Calculated properties

HSE06 run on GaAl5As3Sb3 (P3m1, No. 156) finished: calculated widest band gap in the vicinity of the Fermi level = 0.757 eV, calculated energy separation between the highest filled and lowest empty states = 0.757 eV
r2SCAN run on MgPbSnS3 (P3m1), neutral Pb-on-Sn antisite, 24-atom cell finished: calculated widest band gap in the vicinity of the Fermi level = 0.414 eV, calculated energy separation between the highest filled and lowest empty states = 0.414 eV
HSE06 run on K2HgGeI6 (R3, No. 146) finished: calculated widest band gap in the vicinity of the Fermi level = 2.863 eV, calculated energy separation between the highest filled and lowest empty states = 2.863 eV
r2SCAN run on SrAgP (P6_3/mmc, No. 194), As_P defect, 1 of 8 replaced finished: calculated widest band gap in the vicinity of the Fermi level = 0.530 eV, calculated energy separation between the highest filled and lowest empty states = 0.530 eV
r2SCAN run on Rb5NaO2Te (P4/mmm, No. 123), Vac_Na^{0} defect, calculated in a cell of 36 atoms finished: calculated widest band gap in the vicinity of the Fermi level = 0.726 eV, calculated energy separation between the highest filled and lowest empty states = 0.000 eV
optB88-vdW run on Cd3Zn3Se5Te (P3m1, No. 156), Au_Zn defect (site 2 of 3), 1 of 12 replaced finished: calculated widest band gap in the vicinity of the Fermi level = 0.499 eV, calculated energy separation between the highest filled and lowest empty states = 0.000 eV
SCAN run on MnCr2Se4 (Fd-3m) finished: calculated widest band gap in the vicinity of the Fermi level = 0.701 eV, calculated energy separation between the highest filled and lowest empty states = 0.701 eV
HSE12 run on In4GaAl3Sb8 (Fmm2) finished: calculated widest band gap in the vicinity of the Fermi level = 1.167 eV, calculated energy separation between the highest filled and lowest empty states = 1.167 eV
r2SCAN+rVV10 run on SnTiO3 (P-1, No. 2), Ga_Ti defect, 1 of 6 replaced finished: calculated widest band gap in the vicinity of the Fermi level = 1.122 eV, calculated energy separation between the highest filled and lowest empty states = 0.000 eV; vs lab value: undoped SnTiO3 (R-3): band gap 1.82 eV (powder, diffuse reflectance)
r2SCAN run on KScIn2Br6 (R3, No. 146) finished: calculated widest band gap in the vicinity of the Fermi level = 2.794 eV, calculated energy separation between the highest filled and lowest empty states = 2.794 eV
mBJ run on magnesium iron hexahydride (Fm-3m, No. 225), Vac_Mg^{0} defect, calculated in a cell of 36 atoms finished: calculated widest band gap in the vicinity of the Fermi level = 1.825 eV, calculated energy separation between the highest filled and lowest empty states = 0.000 eV
HSE06 run on Zn4S2SeTe (I-4, No. 82) finished: calculated widest band gap in the vicinity of the Fermi level = 2.560 eV, calculated energy separation between the highest filled and lowest empty states = 2.560 eV
WC run on monazite-type calcium selenate, Li_i^{0} defect, calculated in a cell of 24 atoms finished: calculated widest band gap in the vicinity of the Fermi level = 1.268 eV, calculated energy separation between the highest filled and lowest empty states = 0.689 eV
HSE06 run on Cs2SnBr4I2 (I4/mmm, No. 139) finished: calculated widest band gap in the vicinity of the Fermi level = 2.075 eV, calculated energy separation between the highest filled and lowest empty states = 1.750 eV; vs lab value: Cs2SnBr4I2 (alloy, Fm-3m): band gap 1.63 eV (film, from diffuse reflectance spectra)
BEEF-vdW run on scheelite-type lutetium orthovanadate (I4_1/a, No. 88), Au_V defect, 12.5% Au substitution (remark: doubtful: the cell's symmetry or starting geometry may have kept it from a lower structure) finished: calculated widest band gap in the vicinity of the Fermi level = 0.964 eV, calculated energy separation between the highest filled and lowest empty states = 0.128 eV; vs lab value: undoped LuVO4 (I41/amd): band gap 3.8 eV (single crystal)
DD-r2SCANH run on In2Ga3P5 (I-4m2) finished: calculated widest band gap in the vicinity of the Fermi level = 2.031 eV, calculated energy separation between the highest filled and lowest empty states = 2.031 eV; vs lab value: Ga0.6In0.4P (alloy, F-43m): optical gap 1.85 eV (continuous film 3-3.5 nm thick on GaP(111), ion-implanted and annealed, light absorption edge extrapolation)